We ran HSE06+SOC on the Al0.5625Ga0.4375As0.4375Sb0.5625/In0.125Al0.625Ga0.25As0.5Sb0.5 interface (substrate: InP(001)) and found that its CBO (In0.125Al0.625Ga0.25As0.5Sb0.5 − Al0.5625Ga0.4375As0.4375Sb0.5625) is -0.0209 eV, its VBO (Al0.5625Ga0.4375As0.4375Sb0.5625 − In0.125Al0.625Ga0.25As0.5Sb0.5) is 0.0959 eV, its calculated Eg(Al0.5625Ga0.4375As0.4375Sb0.5625) is 1.45 eV and its calculated Eg(In0.125Al0.625Ga0.25As0.5Sb0.5) is 1.52 eV.
When D019 yttrium trialuminide is calculated with DFT-r2SCAN, the heat of formation is -0.47 eV per atom. In experiments on it, the formation enthalpy is -185.6 kJ/mol, or -0.4809 eV/atom (Calvet calorimetry).
When HfO2 (space group P42/nmc) is calculated with DFT-r2SCAN, the modulus of elasticity in shear is 64 GPa and the elastic modulus (E) is 173 GPa. Experiment gives HfO2 (P21/c) a shear modulus of 109.2 GPa (powder, sonic resonance at room temperature). Experiment gives HfO2 (monoclinic, P21/c) a Young's modulus of 240 GPa (298 K).
When I41/amd TiO2(101) on Cmcm Ta3N5(001) is calculated with r²SCAN+rVV10 with HSE06 band edges, the VBO (TiO2 − Ta3N5) is -1.58 eV and the CBO (TiO2 − Ta3N5) is -0.222 eV.